Computed values

Formula; Symmetry; System; Method; Remark; Result; experiment
Al4SbAs3; P-42m, tetragonal; neutral aluminum antisite on the arsenic site (site 2 of 2), biaxially strained by +1.5% in the (001) plane, supercell of 64 atoms, pure-element chemical potentials; r2SCAN+D4; doubtful: it includes the strain energy of another functional's geometry; energy of formation 3.51 eV; -
Li3Ga2; R-3m; (0001) surface, 13.8 Å film; DFT-PBE; -; workfunction 4.27 eV; -
Si7C; P-43m, cubic; neutral carbon antisite on the silicon site (next to 4 Si), 32 atoms/cell; DFT-PBE; -; density of states within about 0.4 eV of the Fermi energy 0.086 states/eV per atom; -
6R-TaS2; R3m; neutral H interstitial, 24-atom cell, Ta-rich; r2SCAN+rVV10; -; energy of formation -0.55 eV; -
HfNb2C3; C2/m; -; DFT-PBE; -; density of states within about 0.4 eV of the Fermi energy 0.323 states/eV per atom; -
rhombohedral chromic chloride; R-3, rhombohedral; ultrathin sheet, 1L; rev-vdW-DF2; -; theoretical band gap 1.77 eV; CrCl3 (2D monolayer of edge-sharing CrCl6 octahedra, R-3): band gap = 2.68 eV (monolayer, film, 4.3 K, scanning tunnelling spectroscopy)
alpha-CsCl; Pm-3m; (110) surface, 11.5 Å film; HSE06@PBE; -; theoretical direct gap E_g,dir 5.649 eV; bulk CsCl (Pm-3m): band gap = 8.3 eV
InBP2; P3m1, trigonal; -; DFT-PBE; -; density of states within about 0.4 eV of the Fermi energy 0.131 states/eV per atom; -
Ga2AlAs3; Imm2, orthorhombic; (010) surface, 18.1 Å thick film; HSE06@PBE; -; theoretical direct gap E_g,dir 1.876 eV; -
GaBP2; R3m, rhombohedral; neutral gallium monovacancy, 28 atoms per supercell, pure elements as reference; DFT-PBEsol; -; energy of formation 1.90 eV; -
Cs2Hg3S4; Ibam; Ba substituting for Cs, 12.5% Ba; DFT-PBE; -; "theoretical maximum gap around the Fermi energy 1.614 eV; theoretical HOMO-LUMO gap 0.000 eV"; undoped Cs2Hg3S4 (Ibam): band gap = 2.81 eV (direct)
HfZrS4; C2/m, monoclinic; ultrathin sheet, 3-layer-thick film; r2SCAN+D3(BJ); -; "average distance from each atom to its closest neighbor 2.545 angstrom; z_max − z_min of the atomic positions 14.63 angstrom; average layer-to-layer distance 5.875 angstrom"; -
Ga2Al3P5; Cm, monoclinic; (010) surface, 3.9 Å thick film; HSE06@PBE; -; ionization potential (IP) 6.38 eV; -
TaP; P-6m2; under -1.2% of biaxial strain in the (0001) plane; DFT-PBE; -; "lattice parameter a 3.281 angstrom; lattice parameter c 3.369 angstrom"; -
Mo2S3Se; P-3m1, trigonal; neutral selenium antisite on the sulfur site (site 2 of 3), 36 atoms per supercell, pure elements as reference; DFT (LDA); doubtful: it includes the strain energy of another functional's geometry; energy of formation 0.60 eV; -
ZrTiS4; P2_1/m, monoclinic; (010) surface, 5.5 Å thick film; DFT-PBEsol; -; "average distance from each atom to its closest neighbor 2.332 angstrom; height difference between the highest and lowest nuclei in the film 6.475 angstrom; separation of the closest pair of atoms 2.208 angstrom"; -
InPbTe2; P4/mmm, tetragonal; -; PET-OMat-S (machine-learned potential); -; formation energy -0.34 eV per atom; -
AuCu2; P-3m1, trigonal; (11-20) surface, 4.1 Å thick film; PBE+D3(BJ); -; density of states within about 0.2 eV of the Fermi energy 0.315 states/eV per atom; -
L21 ScAu2In; -; (110) surface, 9.5 Å thick film; DFT-r2SCAN; -; E_surf 1.04 J m-2; -
TiIrSi2; Pmn21; (100) surface, 5.9 Å film; PW91; -; density of states within about 0.2 eV of the Fermi energy 0.628 states/eV per atom; -
SiC7; P-43m, cubic; -; Tersoff (force field); -; "G_Hill 359.1 GPa; E_VRH 803.4 GPa; mixing energy relative to C and Si in the Fd-3m structure 246.7 meV per atom; Poisson's ratio from the Hill-averaged bulk and shear moduli 0.119; empirically estimated Vickers hardness 54.23 GPa; polycrystalline longitudinal elastic wave velocity v_l 15.49 km/s"; -
TiNbCN; R3m, rhombohedral; manganese at the titanium position, 1 out of 7; HSE03; -; "cell spin magnetic moment 4.075 μB; maximum site-projected spin moment 3.276 μB"; -
TaNiSi; F-43m, cubic; (110) surface, 4.0 Å thick film; DFT-PBEsol; -; workfunction 4.54 eV; -
Ni4Mn3Al; Im-3m, cubic; -; SevenNet-l3i5 (machine-learned potential); -; V/N 12.3 A^3/atom; -
HfZrC2; R-3m; (10-10) surface, 3.8 Å film; DFT-PBE; -; ionization potential (IP) 3.54 eV; -
MgCdHg3ZnTe6; P1, triclinic; -; DFT-PBE; -; hole conductivity effective mass (directional harmonic mean) 0.095 m₀; -
Ta2TiC3; P-3m1, trigonal; (10-10) surface, 10.8 Å thick film; DFT-r2SCAN; -; density of states within about 0.2 eV of the Fermi energy 0.285 states/eV per atom; -
TaWGe2Si2; Amm2; (010) surface, 7.0 Å film; DFT-PBEsol; -; workfunction 4.35 eV; -
cubic BaTiO3; Pm-3m; -; PBE+rVV10L+U; -; theoretical band gap 2.29 eV; band gap = 3.41 eV (thermal gap from high-temperature equilibrium conductivity (above 600 C), conductivity minimum vs PO2)
tetragonal FeTe; P4/nmm; sheet, 3 layers; optB88-vdW; -; total magnetic moment per atom 1.04 Bohr magnetons per atom; -
ScAuGe; F-43m, cubic; (110) surface, 8.9 Å thick film; DFT-r2SCAN; -; theoretical band gap 0.00 eV; -
hexagonal Pd2Ge; P-62m; (10-10) surface, 17.3 Å film; DFT (LDA); -; "average distance from each atom to its closest neighbor 2.474 angstrom; height difference between the highest and lowest nuclei in the film 15.53 angstrom; separation of the closest pair of atoms 2.389 angstrom"; -